Relaxed structures from a DFT study of interstitial P in AlSb (F-43m)

They can include metastable forms and reference structures, such as a clean host or a free molecule. Learned potentials proposed many of the starting structures, and made any amorphous part.

A periodic cell (Al27PSb27, charge +1), relaxed in r2SCAN+rVV10:
55
Lattice="9.2372 0 -9.2372 0 9.2372 -9.2372 9.2372 9.2372 0" pbc="T T T"
Al 15.404 15.412 -18.414
Sb 10.783 10.664 -17.07
Sb 13.875 13.785 -16.975
Sb 16.792 16.931 -16.688
Al 9.259 12.226 -15.502
Al 12.371 15.338 -15.428
Al 6.091 9.299 -15.215
Sb 13.876 10.697 -13.967
Sb 10.86 13.677 -13.985
Sb 10.815 7.686 -13.87
Sb 16.972 13.84 -13.923
Sb 7.774 10.812 -13.812
Sb 13.864 16.873 -13.82
Al 12.399 12.221 -12.363
Al 6.222 6.109 -12.333
Al 9.297 9.22 -12.307
P 11.54 16.48 -11.585
Sb 16.811 10.879 -10.929
Sb 10.812 4.62 -10.814
Sb 7.742 7.674 -10.805
Sb 13.911 7.676 -10.785
Sb 10.858 10.744 -10.779
Sb 4.722 10.835 -10.813
Sb 13.918 13.773 -10.834
Sb 7.925 14.005 -10.688
Sb 9.659 16.429 -9.845
Al 12.315 15.367 -9.478
Al 9.283 6.147 -9.264
Al 6.21 9.23 -9.286
Al 12.376 9.201 -9.228
Al 9.395 12.303 -9.193
Al 15.376 12.309 -9.237
Al 17.957 9.508 -9.06
Sb 4.6 7.661 -7.851
Sb 7.742 4.583 -7.754
Sb 7.754 10.779 -7.761
Sb 10.831 7.66 -7.707
Sb 13.901 10.742 -7.677
Sb 10.954 13.826 -7.677
Al 6.179 6.14 -6.267
Al 0.092 6.119 -6.187
Al 3.085 9.156 -6.249
Al 9.282 9.234 -6.225
Al 6.203 12.274 -6.202
Al 3.142 3.008 -6.119
Sb 4.677 4.647 -4.655
Sb 7.745 7.687 -4.699
Sb 10.77 10.756 -4.62
Al 9.547 6.26 -3.348
Al 6.162 9.177 -3.156
Al 3.137 0.064 -3.124
Al 0.032 3.111 -3.118
Al 6.272 3.208 -3.112
Al 3.129 6.154 -3.1
Al 3.088 3.049 -0.067
